Simulation summary

barium hexafluorostannate (Fm-3m)
functional: HSE06
calculated minimum direct energy gap: 8.134 eV

YCo2B2 (Fddd), in the unit cell of YIr2B2
functional: HISS+SOC
calculated band gap: 0.0 eV

MgHfYAg (P4mm), in the unit cell of MgHfZrAg
functional: TM
optical reflectivity at a wavelength of 589 nm: 62.86 %
refractive index n (λ = 589 nm): 2.809
extinction coefficient κ (λ = 589 nm): 3.968
refractive index n (λ = 193 nm): 1.098
extinction coefficient κ (λ = 193 nm): 1.819

MnFe5Tl4 (P4/mmm)
functional: HSE06
remark: doubtful: the cell isn't fully relaxed
heat of formation: 0.5 eV/atom

Hf6NiGa2 (P-62m), -0.5% uniaxial strain along [0001]
functional: r2SCAN
remark: doubtful
strain-induced change in total energy: 0.311 meV atom⁻¹

Ti5TeS3 (Cm), in the unit cell of Zr5TeS3
functional: LDA
remark: doubtful: a control may not isolate what it is meant to, or may not be quite as described
average DOS within approximately ±0.2 eV of the Fermi level: 0.761 states/eV per atom

MgRu2P (Cmcm)
functional: LAK
average DOS within approximately ±0.2 eV of the Fermi level: 0.405 states/eV per atom

Ba2ZnO3 (Immm), uniaxial [100] strain of +2%, laterally clamped
functional: evGW0@r2SCAN
calculated minimum direct energy gap: 2.119 eV

Hf2OCl5 (I4/mmm), (001) biaxial strain, ε = -1%
functional: r2SCAN
calculated band gap: 0.0 eV

BeZn3Se4 (I-42m)
functional: HSE06
calculated band gap: 2.9 eV

CH4N2Se (Pmc21), on the lattice of CH4N2S
functional: TASK
remark: doubtful: a control may not isolate what it is meant to, or may not be quite as described
direction-averaged hole mass mh (harmonic mean): 1.091 m_e

alpha-tellurium dioxide (P41212)
functional: SCAN+rVV10
calculated minimum direct energy gap: 3.346 eV
lab value: smallest direct gap 3.79 eV (alpha-TeO2 (paratellurite), powder, diffuse reflectance spectroscopy)